DFT results

Cu$_3$Ag$_4$ in #139 by r2SCAN+rVV10 → bulk modulus 130 GPa
NbCoGe in #62 by GGA-PBEsol → magnetic moment 0.00 μB per atom
Zr$_3$NbO in #221 by r²SCAN → bulk modulus 150 GPa
Cs8In2O7 in P21/c by r²SCAN → density 5.19 g/cm³, energy above competing phases -2 meV/atom, cohesive energy 3.24 eV/atom
Bi7MoSb24S48 in Cm by r2SCAN+rVV10 (remark: the magnetic order is undecided) → magnetic moment 0.04 μB per atom
Sc2Pd5Ge3 in Cmc21, (150) surface by r²SCAN → surface energy 1.34 J/m²
Zr$_2$Se in #58 by r²SCAN → shear modulus 60 GPa, Young's modulus 155 GPa
Li$_2$Ba$_2$HfS$_5$ in #12 by r²SCAN → electronic permittivity by r2SCAN 5.18
HoHfGe in P4/nmm by r²SCAN → density 10.26 g/cm³, states at Fermi level 0.61 per eV per atom
Cu$_2$ZnSnTe$_3$Se in #8 by r²SCAN → magnetic moment 0.00 μB per atom
LaNiSb in P63/mmc by r²SCAN → formation energy -0.97 eV per atom
orthorhombic BiCrO$_3$ by r2SCAN+U → formation energy -1.85 eV per atom
K$_2$Mg(CO$_3$)$_2$ in #166, (0001) face, atoms: as cut by r2SCAN+rVV10 → semilocal ionisation energy 3.38 eV, semilocal electron affinity -1.48 eV
Cs$_3$Te$_2$S in #12 by r2SCAN+rVV10 → bulk modulus 8 GPa
CaTi2SnO6 in Amm2 by HSE → theoretical least direct gap 2.99 eV, density 4.51 g/cm³, energy above competing phases 44 meV/atom
Cs$_2$NiO$_2$ in #139 by harmonic phonons (r2SCAN+U, with PBEsol+U's Born charges) → lowest optical phonon at Γ (negative if imaginary) by r2SCAN+U 47 cm⁻¹, highest phonon at Γ without the LO shift by r2SCAN+U 831 cm⁻¹, lowest phonon among the waves that double the cell (negative if imaginary) by r2SCAN+U 29 cm⁻¹, most imaginary phonon (negative, or 0 if there is none) by r2SCAN+U 0 cm⁻¹, top of the phonon spectrum by r2SCAN+U 879 cm⁻¹, mean phonon frequency by r2SCAN+U 194 cm⁻¹
Gd$_2$CoSi$_2$ in #12 by r²SCAN → elongation of the equilibrium shape 1.21, flatness of the equilibrium shape 1.22, share of the equilibrium shape on its main form of face 28 %, mean surface energy of the equilibrium shape 1.268 J/m², formation energy of a 5 nm particle -0.517 eV per atom, sphericity of the equilibrium shape 0.91
ordered Cd$_{0.25}$Zn$_{0.75}$Se in #215 by r2SCAN, without spin-orbit coupling, over all directions → electron effective mass 0.13 electron masses
ScTiGe4 in Amm2 by r²SCAN → density 6.17 g/cm³, energy above competing phases 36 meV/atom, cohesive energy 4.53 eV/atom, states at Fermi level 0.30 per eV per atom
Sc$_8$As$_3$Se$_4$ in #12 by r²SCAN → bulk modulus 83 GPa
CoTaTe3 in P21/m by r2SCAN+rVV10 (remark: the magnetic order is undecided) → largest atomic moment 1.62 μB, magnetisation 0.00 T, size of the spin polarisation at Fermi level 0.00 %, lead of parallel spins over the best other order -3 meV per magnetic atom
Ca$_2$CrO$_4$ in #62 by r2SCAN+U → shear modulus 45 GPa, Young's modulus 116 GPa
SrAl$_2$Se$_4$ in #66 by PBEsol ΔSCF, scaled to measurement → estimated energy of Ce³⁺'s lowest 4f-5d absorption 3.24 eV
Bi$_{12}$Sc$_{11}$AlO$_{48}$ in #5 by r2SCANh → magnetic moment 0.00 μB per atom